* TaTi3V6W2 in R3m: vdW-DF2 (remark: doubtful: it includes the strain energy of another functional's geometry) formation energy from the elements 0.03 eV atom⁻¹
* LaHfNbN3 in P21/m: DFT-r2SCAN V/N 13.3 A^3/atom
* Ta2Nb5 in C2/m, neutral Nb vacancy (next to 5 Nb and 3 Ta), 28-atom cell, Nb-rich: mBEEF (remark: doubtful: it includes the strain energy of another functional's geometry) defect formation energy 3.11 eV
* PdPtNi4B2 in Pm: DFT-r2SCAN V/N 10.3 A^3/atom
* LaRu2NiGa4 in R-3m, (10-10) surface, 3.6 Å film: DFT-HSE06 (remark: doubtful: it includes the strain energy of another functional's geometry) specific surface energy 1.45 J/m²
* Co2FeAl in Fm-3m, Li substituting for Fe, 1 in 8: DFT-r2SCAN ΔE_sub 2.03 eV
* La2Au4GaSi3 in P-4m2, neutral lanthanum monovacancy, 30-atom cell: DFT-HSE06 DOS near E_F (about ±0.4 eV) 0.334 states/eV per atom
* GeC7 in Cm: GFN1-xTB (tight binding) V/N 7.2 A^3/atom
* Co4Ni2Pt3Cu in Cm: DFT-r2SCAN formation energy from the elements -0.05 eV atom⁻¹
* hafnium metal in Im-3m: DFT-PBEsol V/N 21.3 A^3/atom; vs expt.: Hf (P63/mmc): volume 22.35 Å³/atom (diffraction)
* WPd5Pt3 in Imm2: PET-OMAD-S (machine-learned potential) isotropic shear modulus μ (Hill approximation) 81.50 GPa, VRH-averaged elastic modulus E 219.0 GPa, highest Γ-point phonon frequency of the simulation cell 215.9 cm^-1, ΔE_mix vs. I4/mmm WPt8 and I4/mmm WPd8 -22.83 meV/atom, isotropic Poisson ratio (VRH) 0.343, longitudinal sound velocity v_l (polycrystalline) 4.573 km s⁻¹
* Pb7Ga2 in P-31m: PET-MAD-S 1.6 (machine-learned potential) V/N 29.1 A^3/atom
* tetragonal Pt3Al in P4/mbm, indium substituting for aluminum, 1 in 8: DFT-r2SCAN ΔE_sub 1.54 eV
* HfS2 in R-3m, sheet, 3 layers: HSE06+D3 calculated direct band gap 2.906 eV
* ordered Sn0.125Ge0.875Te in Pm, neutral tellurium monovacancy (site 3 of 6), 32-atom cell: DFT-PBEsol calculated highest occupied to lowest unoccupied eigenvalue gap 0.000 eV
* Ca2BiSb in R3m: DFT-PBEsol bulk modulus B 35 GPa
* MgZnHfO4 in Imma, neutral zinc on the hafnium site, 28-atom cell: DFT-HSE06 calculated widest gap in the density of states around E_F 3.547 eV, calculated highest occupied to lowest unoccupied eigenvalue gap 0.000 eV, total spin magnetic moment of the cell 2 μ_B, maximum local spin moment 0.299 μ_B
* Ag2B2SSe3 in C2, (100) surface, 9.0 Å film: DFT-PBEsol specific surface energy 0.54 J/m²
* LaCu2GeSi in I4mm, arsenic substituting for silicon, 1 in 5: DFT-PBEsol ΔE_sub -0.23 eV
* NiAu3 in P4/mmm, lithium substituting for gold (next to 12 Au), 1 in 24: DFT-HSE06 DOS near E_F (about ±0.4 eV) 0.418 states/eV per atom
* CuCd2InSe4(010) slab in Cm, 6.3 Å film: DFT-PBEsol electron affinity (EA) 4.36 eV
* Hf3Mn2Ag(110) slab in P4/mmm, 4.4 Å film: DFT-PBEsol DOS near E_F (about ±0.2 eV) 1.177 states/eV per atom, spin polarisation of the electronic states near the Fermi level -32.82 %, maximum local spin moment 1.695 μ_B
* MgHg2Zn2Se5 in I-4m2, (100) surface, 4.2 Å film: DFT-HSE06 specific surface energy 0.22 J/m²
* KLiTlSb in R3m: DFT-HSE06 V/N 32.9 A^3/atom
* Sr2InRh3Sn4 in P-4m2, neutral In-on-Sn antisite (site 2 of 3), 30-atom cell, from the pure elements: DFT-HSE06 (remark: doubtful: it includes the strain energy of another functional's geometry) defect formation energy 0.32 eV
* ordered BeHg0.5Zn0.5Te0.5Se1.5 in Cm: DFT-PBEsol V/N 22.4 A^3/atom
* Ag2CuSbSe4 in I-42m, Mg substituting for Ag, 1 in 8: DFT-PBEsol ΔE_sub -2.04 eV
* WRu3Al2, (110) film, about 8 Å thick ({110} on the underlying cubic axes), with Ga for the outermost Al: DFT-r2SCAN work function Φ 4.83 eV
* B1 tantalum monocarbide, titanium substituting for tantalum, 1 in 27: r2SCAN+SOC DOS near E_F (about ±0.4 eV) 0.280 states/eV per atom
* L12 Pd3Cu(111) slab, 11.0 Å film: DFT-PBEsol specific surface energy 1.66 J/m²
* Mo6C5 in C2/m: r2SCAN+rVV10 DOS near E_F (about ±0.4 eV) 0.573 states/eV per atom
* Pt2Ag3 in R-3m, (10-11) surface, 4.8 Å film: DFT-r2SCAN DOS near E_F (about ±0.2 eV) 0.458 states/eV per atom